r²SCAN run on LuNiC2 in Amm2 finished: calculated band gap Eg = 0.00 eV
SevenNet-l3i5 (machine-learned potential) run on cubic Li2Lu in Fd-3m finished: V/N = 22.2 Å^3/atom
PBE run on rhombohedral NaTaN2 in R-3m (remark: doubtful) finished: directionally averaged hole effective mass (harmonic mean) = 0.327 m_e
rev-vdW-DF2 run on monoclinic Ga2AlBN4 in Cm (remark: doubtful: it includes the strain energy of another functional's geometry) finished: enthalpy of formation = -0.81 eV atom⁻¹
PBEsol+D3(BJ) run on tetragonal Na2Ba2H3F3 in P-4m2, 6 GPa finished: directionally averaged hole effective mass (harmonic mean) = 1.496 m_e
r2SCAN+SOC run on GeF4, sheet finished: softest optical mode frequency at q = 0 (negative if unstable) = 146.9 cm⁻¹
PBE run on hexagonal TaN in P6_3/mmc finished: V/N = 10.7 Å^3/atom; vs measured: volume = 9.89 Å³/atom (diffraction)
LDA run on trigonal Sn3SeTe2 in P-3m1 finished: V/N = 29.4 Å^3/atom